## orthorhombic hafnium dioxide (Pmn2₁)
LDA results
volume: 10.7 Å³/atom
observed: HfO2 (P21/c): volume = 11.53 Å³/atom (diffraction)

## Cu6InGe (P4/mmm)
PBEsol results
volume: 12.9 Å³/atom

## rhombohedral Ca1 In2 Ni4 Sn1 (R3̄m)
PBEsol results
formation enthalpy: -0.15 eV per atom

## triclinic Ag1 Ga1 Hg2 S2 Se2 (P1)
r²SCAN results
formation enthalpy: -0.40 eV per atom

## orthorhombic Co5 Ge1 (Cmmm)
PBEsol results
calculated energy gap: 0.00 eV

## CdGa2Te4 (P-42m), on the lattice of MgGa2Te4
r²SCAN results
calculated smallest direct gap: 1.001 eV

## orthorhombic Si1 Sn3 Sr4 (Pmm2), under uniaxial strain of +1.5% in the [001] direction
r²SCAN results
maximum distance from Si to its first-shell neighbors: 2.782 angstrom
mean strain normal to the load axis: -0.279 %

## tetragonal Al1 As1 Ga2 P2 (I4/mmm)
PBEsol results
DOS near EF (about ±0.2 eV): 0.489 states/eV per atom

## tetragonal Al1 Ti5 Zn2 (I4/mmm)
r²SCAN results
volume: 15.9 Å³/atom

## tetragonal Ba1 Cu1 Te2 (P4/nmm)
PBEsol results
elastic stiffness coefficient c33: 67.88 GPa
elastic stiffness coefficient c44: 13.22 GPa
Poisson's ratio νH in the Hill approximation: 0.323
longitudinal wave velocity of the polycrystalline aggregate: 3.121 km s⁻¹
polycrystalline shear wave velocity: 1.597 km s⁻¹
Debye temperature from elastic wave velocities: 172.6 K

## orthorhombic Se1 Te3 Ti1 (Ama2)
SevenNet-l3i5 (machine-learned potential) results
GH: 9.61 GPa
aggregate Young's modulus Y (VRH): 24.41 GPa
Poisson's ratio νH in the Hill approximation: 0.270
longitudinal wave velocity of the polycrystalline aggregate: 2.301 km s⁻¹
polycrystalline shear wave velocity: 1.292 km s⁻¹
Debye temperature from elastic wave velocities: 138.7 K

## cubic cesium hexachlorotantalate(V) (F4̄3m)
HSE06 results
remark: doubtful
hole effective mass (harmonic mean over directions): 2.880 m_e

## Ti5Co4Pt (P4/mmm)
TM results
magnetic moment: 0.36 μB/atom

## tetragonal Co2 Gd3 Zn1 (P4/mmm)
PBEsol results
remark: doubtful
volume: 19.5 Å³/atom

## BaAl2Sn2O8 (P-3)
PBEsol results
electron effective mass m*: 0.46 m_e

## monoclinic Pb6 S2 Se1 Te3 (C2/m)
SevenNet-0 (machine-learned potential) results
remark: without LO-TO splitting
top zone-centre optical mode: 145 cm⁻¹

## rhombohedral Co1 In1 S2 (R3̄m)
MACE-MPA-0 (machine-learned potential) results
elastic stiffness coefficient c44: 7.84 GPa
Poisson's ratio νH in the Hill approximation: 0.357
longitudinal wave velocity of the polycrystalline aggregate: 3.541 km s⁻¹
polycrystalline shear wave velocity: 1.672 km s⁻¹
Debye temperature from elastic wave velocities: 208.7 K

## rhombohedral Mg1 Pb2 S5 Sn2 (R3m)
r²SCAN results
unit-cell parameter a: 4.061 angstrom
unit-cell edge length c: 50.48 angstrom
D_calc: 5.780 g/cm³
average nearest-neighbor distance: 2.848 angstrom

## BeCd5Te6 (P3m1), -2.4% biaxial strain in the (11-20) plane
PBEsol results
volume: 31.2 Å³/atom

## tetragonal Hf1 Ta4 W5 (P4/mmm)
AM05 results
calculated energy gap: 0.00 eV

## hexagonal barium difluoride (P6₃/mmc), 4 GPa
LDA results
calculated smallest direct gap: 5.838 eV
observed: BaF2 (fluorite, Fm-3m) at ambient pressure: smallest direct gap = 11.0 eV (single crystal, Γ15-Γ1 interband transition, above exciton peak, reflection spectra)

## tetragonal Al2 Cd1 Te4 (P4̄2m)
PBEsol results
hole effective mass (harmonic mean over directions): 0.579 m_e
GH: 16.50 GPa
aggregate Young's modulus Y (VRH): 42.49 GPa
elastic stiffness coefficient c11: 50.45 GPa
elastic stiffness coefficient c12: 34.83 GPa

## Ge4Sn2S3Te3 (P3m1)
B1WC results
calculated smallest direct gap: 0.986 eV

## hexagonal Nb4 Ni3 (P6/mmm)
WC results
DOS near EF (about ±0.2 eV): 1.054 states/eV per atom